trigonal ordered Cd₀.₇₅Hg₀.₂₅S₀.₅Se₀.₅ [P3m1, #156] | PBEsol | shear modulus (Hill average): 15.44 GPa | Young's modulus (Hill average): 42.41 GPa | elastic constant C11: 77.31 GPa | elastic constant C12: 48.02 GPa | elastic constant C13: 41.01 GPa | elastic constant C33: 86.77 GPa
rhombohedral Ta₆CN₅ [R32, #155] | PBEsol | bulk modulus: 351 GPa
tetragonal SrCaLa₂Au intermetallic [P4/mmm, #123] | r²SCAN | density of states within about 0.2 eV of the Fermi level: 1.464 states/eV per atom | Drude plasma energy (mean over directions): 2.787 eV | Drude plasma energy (in the basal plane): 3.015 eV | Drude plasma energy (along c): 2.264 eV | resistivity times mean free path, ρλ (mean over directions): 20.71 10⁻¹⁶ Ω m² | resistivity times mean free path, ρλ (in the basal plane): 18.72 10⁻¹⁶ Ω m²
orthorhombic Ba₂HfOS₃ [Immm, #71] | r²SCAN (remark: without LO-TO splitting) | top optical phonon: 358 cm⁻¹
monoclinic yttrium scandium sodium oxide Y₂ScNa₃O₆ [C2/m, #12], at the lattice parameters of Y₂ScCu₃O₆ | PBEsol | lowest optical phonon at the zone centre (negative if imaginary): -198.2 cm⁻¹ | mean electronic relative permittivity: 3.905 | long-wavelength refractive index (mean over directions): 1.976
YPd [Cmcm], on the lattice of YNi | r2SCAN+rVV10 | density of states within about 0.2 eV of the Fermi level: 0.666 states/eV per atom | mean Fermi velocity: 4.653 10⁵ m/s
SrCa2Tl2As4 [C2/m] | LDA | density of states within about 0.2 eV of the Fermi level: 0.081 states/eV per atom
tetragonal WCo₂Ni intermetallic [P4/mmm, #123], at the lattice parameters of TiCo₂Ni | r²SCAN | mean distance to the nearest neighbour: 2.504 Å | mean distance from the W site to its 12 nearest neighbours: 2.539 Å
monoclinic barium gallium oxide BaGa₂O₄ [P2₁, #4] | HSE06 (remark: without LO-TO splitting) | top optical phonon: 799 cm⁻¹
Ag3AsO4 [P-43n] | PET-OMAD-S (machine-learned potential) (remark: without LO-TO splitting) | top optical phonon: 730 cm⁻¹
orthorhombic Sc₆Ir₃Ni₂Pd intermetallic [Cmmm, #65] | PBEsol | energy of formation: -0.8 eV per atom
tetragonal MgZr₂Al intermetallic [I4/mmm, #139] | r2SCAN+SOC | density of states within about 0.2 eV of the Fermi level: 0.899 states/eV per atom | mean Fermi velocity: 3.623 10⁵ m/s
orthorhombic SnGeSi₄ [Imm2, #44], at 2 gigapascals | HSE06 | calculated smallest direct gap: 0.858 eV
orthorhombic AlBNP [Pmc2₁, #26], biaxially strained by -1.5% in the (100) plane | PBEsol (remark: without LO-TO splitting) | top optical phonon: 916 cm⁻¹
hexagonal scandium palladium zinc silicide Sc₃Pd₂Zn₃Si [P6̄2m, #189] | HSE06 (remark: without LO-TO splitting) | top optical phonon: 295 cm⁻¹
tetragonal scandium aluminum nitride ScAl₂N₃ [I4̄m2, #119], uniaxial strain ∥ [001]: +1% | PBEsol | energy relative to the unstrained cell: 0.482 meV/atom | uniaxial stress, positive in tension: 1.379 GPa
trigonal TaWS₂Se₂ [P3m1, #156], biaxially strained by +1% in the (0001) plane | rVV10 | lowest optical phonon at the zone centre (negative if imaginary): 18.97 cm⁻¹
orthorhombic ordered ZnS₀.₆Te₀.₄ [Imm2, #44] | HSE06 | mean electron mass: 0.16 electron masses
rhombohedral ordered Ba₀.₅Ca₀.₅ [R3̄m, #166] | LDA | energy of formation: 0.0 eV per atom
tetragonal Y₃AgGa₂ intermetallic [P4/mmm, #123] | rev-vdW-DF2 | density of states within about 0.2 eV of the Fermi level: 0.729 states/eV per atom
TiCoPtAl [F222] | TM | calculated band gap: 0.0 eV
Cs3LaLu2S6 [Cm] | PET-OMat-S (machine-learned potential) | volume: 30 Å³ per atom
rhombohedral ordered Ba₀.₅Ca₀.₅S [R3̄m, #166], +1.6% biaxial (0001) strain at constant perpendicular cell length | PBEsol | lowest optical phonon at the zone centre (negative if imaginary): 101.9 cm⁻¹
SbNbO4 [Cmc21], +0.8% biaxial strain in the (001) plane | r²SCAN | lowest optical phonon at the zone centre (negative if imaginary): 57.74 cm⁻¹
tetragonal ordered InAs₀.₂₅Sb₀.₇₅ [I4̄2m, #121] | r²SCAN | lattice constant a: 6.447 Å | lattice constant c: 12.88 Å | density: 5.582 g/cm³ | mean distance to the nearest neighbour: 2.732 Å | mean distance from In to its 4 nearest neighbours: 2.792 Å
monoclinic Cu₅Sn intermetallic [C2, #5] | PET-OMAD-S (machine-learned potential) (remark: without LO-TO splitting) | top optical phonon: 233 cm⁻¹
MgGa4As4Se [R3m] | PBEsol+D3(BJ) | energy of formation: -0.4 eV per atom
YPd2Sn [Fm-3m] | PBEsol | volume: 19 Å³ per atom [experimental value: volume = 18.96 Å³/atom (diffraction)]
rhombohedral Ti₃Mo₂ intermetallic [R3̄m, #166], biaxially strained by +1% in the (0001) plane | r²SCAN | strain normal to the (0001) plane: -0.806 %
ZrTiAs2 [R-3m] | PBEsol+DMFT | largest lasting moment of a d shell in the paramagnet: 0.227 μB | largest instantaneous moment of a d shell: 1.617 μB | mass enhancement of the quasiparticles: 1.208
Ti2NbCu3 [P-6m2] | PBEsol (remark: doubtful: the cell is unstable against strain in DFT) | elastic constant C11: 128.8 GPa | elastic constant C12: 183.7 GPa | elastic constant C13: 89.91 GPa | elastic constant C33: 265.2 GPa | elastic constant C44: 48.32 GPa
hexagonal CeSH [P6₃/mmc, #194], at the lattice parameters of CeSeH | MGGAC | net moment: 0.3 μB per atom